hexagonal NaIrTe2 (sodium iridium telluride) in P63/mmc, +0.75% biaxial strain in the (0001) plane / PBE0 (remark: without LO-TO splitting) / highest Γ-point phonon frequency 188 1/cm
hexagonal Ti4InC2S in P-6m2 / PBEsol (remark: without LO-TO splitting) / highest Γ-point phonon frequency 640 1/cm
rhombohedral Hg5S4Te in R3m / Stillinger-Weber (force field) (remark: without LO-TO splitting) / highest Γ-point phonon frequency 343 1/cm
tetragonal CsCo2P2 (cesium cobalt phosphide) in I4/mmm, +1.6% uniaxial strain along [001] / PET-OMat-S (machine-learned potential) (remark: without LO-TO splitting) / highest Γ-point phonon frequency 378 1/cm
rhombohedral NaLi2BiBr6 (sodium lithium bismuth bromide) in R-3, +2.25% biaxial strain in the (0001) plane, other dimensions held / r2SCAN (remark: without LO-TO splitting) / highest Γ-point phonon frequency 235 1/cm
zinc-blende GaAs in F-43m, +1.5% shear strain between [110] and [001] / PET-OMat-S (machine-learned potential) (remark: without LO-TO splitting) / highest Γ-point phonon frequency 254 1/cm [measured: unstrained GaAs (F-43m): highest zone-centre phonon 267.5 cm⁻¹ (zone-centre TO phonon)]
Pd2Si in P-62m / r2SCAN (remark: without LO-TO splitting) / highest Γ-point phonon frequency 357 1/cm
tetragonal NiRuAl2 intermetallic in I-4m2 / PBEsol (remark: without LO-TO splitting) / highest Γ-point phonon frequency 365 1/cm